Calculations on C18H10Cl2O2S2 (P-1) with HSE06+D3 yield a computed E_g of 2.07 eV. As measured, it has an optical gap of 2.08 eV (295 K, optical spectroscopy). Calculations on Ag7Al (Fmmm) (+3% [010]/[100] shear strain) with GGA-PBEsol yield a computed E_g of 0.00 eV. With GGA-PBEsol, we obtain for CuBiO2 (Pma2) a computed E_g of 0.94 eV. Calculations on SnSi5C6 (R3) with GFN1-xTB (tight binding) yield a computed E_g of 2.82 eV. With v2-sregTM, we obtain for SrLi2S2 (I41/amd) a computed E_g of 3.18 eV. With HISS, we obtain for SrMnGa (P4/nmm) a computed E_g of 0.00 eV. Calculations on TaW4Cr4 (I4/mmm) with N12 yield a computed E_g of 0.00 eV. With HSE, we obtain for PbZrSi2O7 (C2) a computed E_g of 4.97 eV. Calculations on MgCd3ZnS3Se2 (P1) (P1 chemical order, 47% hetero-pairs) with HSE yield a computed E_g of 2.16 eV. Calculations on CrZr2NbN4 (I-4m2) (AFM stacking of FM (001) layers) with GGA-PBEsol yield a computed E_g of 0.00 eV. Calculations on In3Al5P6As2 (R3m) (on the lattice of In3Ga5P6As2) with AM05 yield a computed E_g of 0.62 eV. With WC, we obtain for BaSrScFeO6 (F-43m) (in the BaSrLaFeO6 lattice) (remark: doubtful: the gap is so narrow that the bands may be crossed or inverted) a computed E_g of 0.14 eV. Calculations on Nb6FePd (Pm-3) with LDA yield a computed E_g of 0.00 eV. With r²SCAN+rVV10, we obtain for C10H8N2 (P21/c) a computed E_g of 3.31 eV. Calculations on Li3BiO4 (I-43m) with GW (G₀W₀@r²SCAN) yield a computed E_g of 3.37 eV. Calculations on Bi4As2Se3 (P-3m1) with r²SCANh yield a computed E_g of 0.93 eV. With GGA-PBEsol, we obtain for Pd9Ni2Au (P4/mmm) (at a pressure of 6 GPa) a computed E_g of 0.00 eV. Calculations on LuOH (F-43m) with HSEsol yield a computed E_g of 4.89 eV. With rVV10, we obtain for C6F4Br2 (P21/c) a computed E_g of 2.81 eV. Calculations on RuNi2Cu3 (Pm) (+1% biaxial strain in the (010) plane) with HSEsol yield a computed E_g of 0.00 eV. Calculations on Ga5As2Sb3 (I-4m2) (+2.4% uniaxial strain along [110], other dimensions held) with r²SCANh yield a computed E_g of 0.58 eV. With r²SCAN0, we obtain for wurtzite MgTe (ε = -4.5% along [11-20], all other strain components zero) a computed E_g of 4.45 eV. When unstrained MgTe (β, wurtzite, P63mc) is measured, the band gap is 3.49 eV (direct). Calculations on NOClF4 (I4cm) (at a pressure of 2 GPa) with HSE06+D3 yield a computed E_g of 3.82 eV. With HSE, we obtain for MnHg3Se4 (P-43m) (nonmagnetic calculation) a computed E_g of 0.00 eV. Calculations on PSF3 (Pmn2_1) (at a pressure of 8 GPa) with DD-RSH-CAM yield a computed E_g of 8.31 eV. With LDA, we obtain for Mg2PAs3 (Cmc21) a computed E_g of 0.58 eV. Calculations on SrP3 (C2/m) (at a pressure of 2 GPa) with WC yield a computed E_g of 0.00 eV. Calculations on CTe2 (Pbcn) ((001)-plane biaxial strain: -1.2%) with HSE06+D3 yield a computed E_g of 1.47 eV. Calculations on Gd4BiSbC4 (P4/mmm) with BEEF-vdW yield a computed E_g of 0.00 eV. Calculations on PdAu4Ag (F-43m) with LDA yield a computed E_g of 0.00 eV. Calculations on Ga (R-3m) with HSEsol yield a computed E_g of 0.00 eV. Measurements on Ga (phase not stated) find a band gap of 0 eV (a metal, no gap). Calculations on GeSe2 (I-42d) (at 4 GPa) with r²SCANh yield a computed E_g of 1.97 eV. As measured, GeSe2 (amorphous) at ambient pressure has an optical gap of 2.2 eV (optical absorption).